| Formula | Space group | Case | Theory | Remark | Result | measured |
|---|---|---|---|---|---|---|
| Cr2MoN2Nb | P4mm, No. 99 | - | PBE | - | ħω_p (directional average) 4.643 eV; Drude ħω_p (ab-plane component) 5.457 eV; unscreened plasma frequency along c 2.261 eV; direction-averaged resistivity scaling figure of merit (ρ0λ) 12.39 10⁻¹⁶ Ω m²; bulk resistivity × MFP, basal plane 9.275 10⁻¹⁶ Ω m²; ρλ product along [001] 37.74 10⁻¹⁶ Ω m² | - |
| InBNSb | R3m | - | PBE | doubtful | ħω_p (directional average) 2.249 eV; Drude ħω_p (ab-plane component) 2.505 eV; ρλ product along [001] 106.9 10⁻¹⁶ Ω m² | - |
| bcc Sr | - | - | PBE | doubtful | ħω_p (directional average) 2.471 eV | - |
| CoCu2 | Fm-3m, No. 225 | - | PBEsol | doubtful | ħω_p (directional average) 5.343 eV | - |
| CdHf2 | I4/mmm, No. 139 | - | PBE | doubtful | ħω_p (directional average) 3.647 eV; unscreened plasma frequency along c 3.354 eV | - |
| CNb2 | P-3m1, No. 164 | pressure: 3 GPa | PBE | doubtful | ħω_p (directional average) 3.046 eV; unscreened plasma frequency along c 3.168 eV | - |
| simple cubic Bi | - | - | LDA | - | ħω_p (directional average) 11.53 eV; Drude ħω_p (ab-plane component) 11.55 eV; direction-averaged resistivity scaling figure of merit (ρ0λ) 6.604 10⁻¹⁶ Ω m² | - |
| L10 AgAu | - | - | WC | - | ħω_p (directional average) 8.305 eV; Drude ħω_p (ab-plane component) 8.402 eV; unscreened plasma frequency along c 8.108 eV; direction-averaged resistivity scaling figure of merit (ρ0λ) 9.370 10⁻¹⁶ Ω m²; bulk resistivity × MFP, basal plane 8.983 10⁻¹⁶ Ω m²; ρλ product along [001] 10.25 10⁻¹⁶ Ω m² | Au0.5Ag0.5 (alloy, Fm-3m): plasma energy = 9.02 eV (film, Drude term of a Drude plus two-critical-point model) |
| Ag2CuAl2 | I4/mmm | on the lattice of Co2CuAl2 | PBEsol | - | ħω_p (directional average) 7.037 eV; Drude ħω_p (ab-plane component) 7.246 eV; unscreened plasma frequency along c 6.599 eV; direction-averaged resistivity scaling figure of merit (ρ0λ) 10.97 10⁻¹⁶ Ω m²; bulk resistivity × MFP, basal plane 10.33 10⁻¹⁶ Ω m²; ρλ product along [001] 12.52 10⁻¹⁶ Ω m² | - |
| CsCl-type RuSi | Pm-3m, No. 221 | - | LAK | - | ħω_p (directional average) 5.952 eV; direction-averaged resistivity scaling figure of merit (ρ0λ) 16.61 10⁻¹⁶ Ω m² | - |
| InSb | Pm-3m, No. 221 | at the lattice parameters of RhIn | PBE | - | ħω_p (directional average) 14.21 eV; direction-averaged resistivity scaling figure of merit (ρ0λ) 4.447 10⁻¹⁶ Ω m² | - |